an optimally tuned hybrid (PBE-based, with a spin-orbit correction) gives rh-indium oxide a calculated Eg,dir − Eg,fund (OT hybrid functional) of 0.00 eV.

r2SCAN+rVV10 gives the (1 0 0) face of AlI₃Cl₆ [C2/c, #15] an E_surf of 0.1 J m⁻².

r2SCAN+rVV10 predicts that RbZnAuS₂ [Cmme, #67] has a B0 of 30 GPa.

r2SCAN+rVV10 predicts that HfZr [P6̄m2, #187] has a B0 of 105 GPa.

DFT-r2SCAN predicts that the (10-10) surface of Ca2La3Ge3 [P63/mcm] has an E_surf of 0.9 J m⁻².

r2SCAN+D4 gives the (0 1 0) face of TbB [Cmcm, #63] an E_surf of 0.8 J m⁻².

DFT-r2SCAN predicts that the (1 0 0) face of CaCu₄Sn₂ [I4/mcm, #140] (remark: on (100), C next to Ca, H to Ca and Cu) has a CH₄ dissociation barrier relative to the adsorbed molecule at the r2SCAN level of 1.79 eV, a r2SCAN CH₄(g) dissociative chemisorption barrier of 1.553 eV and a r2SCAN TS energy for CH₄ dissociation relative to the gas-phase molecule and clean surface of 1.55 eV.

r2SCAN+U predicts that a neutral O vacancy in CrTiTaO6 [P42nm] (O-rich) has a formation energy of 5.5 eV.

B3LYP predicts that TiZn₈In₇P₈S₈ [R3m, #160] has a magnetic moment of 0.0 μB per atom.

DFT-r2SCAN gives Zr₄Ni₃As₈ [P4̄m2, #115] a density of 7.40 g/cm3, a decomposition energy (negative if stable) of 15 meV/atom, a cohesion energy of 4.82 eV/atom and an electronic density of states at the Fermi level N(EF) of 0.28 per eV per atom.

DFT-r2SCAN predicts that ScZrN₂ [R3̄m, #166] has a magnetic moment of 0.0 μB per atom.

DFT-r2SCAN predicts that Sm₅Si₃C [P6₃/mcm, #193] (remark: 4f moments left out) has a magnetic moment of 0.0 μB per atom.

DFT-r2SCAN gives potassium periodate (KIO₄) [I4₁/a, #88] a magnetic moment of 0.0 μB per atom.

r2SCANh predicts that Cu₁₆MgCd₇Sn₈S₃₂ [I4̄2m, #121] has a formation energy per atom of -0.6 eV/atom.

Experiment gives Ag2CO3 (P21/m) a band gap of 2.5 eV (monoclinic). DFT-HSE06 gives silver carbonate (Ag₂CO₃) [P2₁/m, #11] a calculated E_gap of 2.1 eV.

r2SCAN+rVV10 gives hexagonal lithium peroxide a magnetic moment of 0.0 μB per atom.

DFT-r2SCAN gives Y₂Ir₂Al [Immm, #71] a B0 of 131 GPa.

DFT-r2SCAN predicts that the (10-10) surface of SrRh6B4 [P6/mmm] (remark: on the SrRh2 side of (10−10), next to Rh) has a CH₄ dissociation barrier relative to the adsorbed molecule at the r2SCAN level of 0.24 eV, a r2SCAN CH₄(g) dissociative chemisorption barrier of 0.061 eV, a r2SCAN final-state (FS) energy of CH₄ split into neighbouring adsorbates of -1.00 eV and a r2SCAN TS energy for CH₄ dissociation relative to the gas-phase molecule and clean surface of 0.06 eV.

r2SCAN+rVV10 gives InSb2Se3 [P-3m1] a G-modulus of 11 GPa and a Young's modulus of 31 GPa.

DFT-r2SCAN gives SiPN₃ [P2₁, #4] an average volume per atom of 11 Å^3/atom.

DFT-r2SCAN predicts that Ta₄WMn [P4/mmm, #123] has a formation energy per atom of -0.1 eV/atom.

In experiments on ZrTc2 (P63/mmc), the volume is 17.01 Å³/atom (diffraction). DFT-PBEsol predicts that ZrTc₂ [P6₃/mmc, #194] has an average volume per atom of 17 Å^3/atom.

DFT-PBEsol predicts that the (100) surface of half-Heusler MgCuBi [F-43m] has a WF of 4.1 eV.

DFT-r2SCAN predicts that the (101̄4) face of Ta₇Co₆ μ phase has a WF of 4.2 eV.

DFT-r2SCAN gives SbAsSe3 [Pnma] an electronic part of the relative permittivity at the r²SCAN level of 17.95.

r2SCAN+U predicts that FeGa₂(PO₄)₃ [C2, #5] has a magnetic moment of 0.0 μB per atom.

Measurements on CaZrO3 (Pnma) find a volume of 12.87 Å³/atom (diffraction). r2SCAN+rVV10 gives orthorhombic calcium zirconate an average volume per atom of 13 Å^3/atom.

r2SCAN+rVV10 gives iron(III) sulfide (Fe₂S₃) [Cc, #9] a formation energy per atom of -0.4 eV/atom.

DFT-r2SCAN gives SnIrSe [P21] an average volume per atom of 20 Å^3/atom.

DFT-r2SCAN predicts that the neutral calcium vacancy (V(Ca)) in CaAu [Cmcm, #63] has a net magnetic moment of the vacancy supercell relative to the pristine supercell of 0.00 μB.

DFT-HSE06 gives SrHf(BO₃)₂ [R3̄, #148] an average volume per atom of 12 Å^3/atom.

r2SCANh gives Cu8MnAl15O32 [C2/m] a density of 4.71 g/cm3 and a decomposition energy (negative if stable) of 48 meV/atom.